DFT results

Formula	Symmetry	Case	Method	Remark	Result	experiment
Ga2Al2GeO8	C2/m	Cl substituting for O (next to 2 Al), 1 in 16	PBE+D3(BJ)	-	calculated widest gap near the Fermi level 2.176 eV; calculated gap between filled and empty levels 0.000 eV	-
Sc4InN5	Immm, orthorhombic	-	rev-vdW-DF2	-	hole mass (harmonic mean over directions) 0.461 m_e	-
LaRu2Si2	I4/mmm, tetragonal	neutral La vacancy defect, 25-atom simulation cell, with respect to the elemental phases	rSCAN	doubtful: it includes the strain energy of another functional's geometry	formation energy 4.93 eV	-
W3MoSe4Te4	P3m1, trigonal	neutral W-on-Te antisite (site 2 of 4), 36-atom host supercell	optB88-vdW	doubtful	net spin moment of the cell 0.002 μB	-
α-GeSe	Pnma, orthorhombic	two-dimensional structure, 1 monolayer	LDA	-	formation energy -0.13 eV/atom	-
GaAlO3	R32	N substituting for O (site 2 of 2), 16.7% N	HSE06@PBE	-	calculated widest gap near the Fermi level 2.149 eV; calculated gap between filled and empty levels 1.778 eV; net spin moment of the cell 1 μB; largest spin moment on one atom 0.273 μB	GaAlO3 (alloy, R-3c): band gap 6.45 eV (film, XPS energy-loss onset)
RbAgIn2Br8	P-1	-	PET-OMat-S+D3(BJ) (machine-learned potential)	-	formation energy -1.13 eV/atom	-
ThCd3	P63/mmc, hexagonal	(0001) surface plane, film thickness 9.8 Å	PET-MAD-S 1.6 (machine-learned potential)	-	surface energy 1.06 J/m2	-